Calculated properties

* β-MnO2: a study of an altermagnet's splitting in HSE06 (with r²SCAN+U's k-mesh correction) (remark: from a coarse k-mesh) average altermagnetic spin splitting (HSE06) 0.099 eV
* Cs2TlSrBr5 (P21/m): r²SCAN+rVV10 computed energy gap 3.78 eV
* Cr1 F6 Fe1 (Fm-3m, cubic): r²SCAN+U net magnetization 0.25 μ_B/atom
* Br8 Pd1 Pt1 (I-4, tetragonal): r²SCAN+rVV10 volumetric mass density 5.57 g/cm³, energy relative to the most stable decomposition products 4 meV per atom, cohesive energy 2.54 eV atom⁻¹
* Li2 Mn1 O4 Si1 (Pc, monoclinic): r²SCAN+U net magnetization 0.00 μ_B/atom
* Zn3Ga2Te2O12 (P1): r2SCAN volumetric mass density 5.83 g/cm³, cohesive energy 4.07 eV atom⁻¹
* elpasolite Cs2LiYCl6 (Fm-3m, cubic): HSE06 computed E_g^dir 6.33 eV [lab value: band gap 7.5 eV (estimate from optical spectroscopy)]
* ilmenite-type MnGeO3 (R-3, rhombohedral): r²SCAN+rVV10 volumetric mass density 5.63 g/cm³, energy relative to the most stable decomposition products -11 meV per atom, cohesive energy 5.15 eV atom⁻¹ [lab value: MnGeO3 (orthopyroxene (enstatite type), Pbca): density 4.777 g/cm³ (X-ray lattice constants)]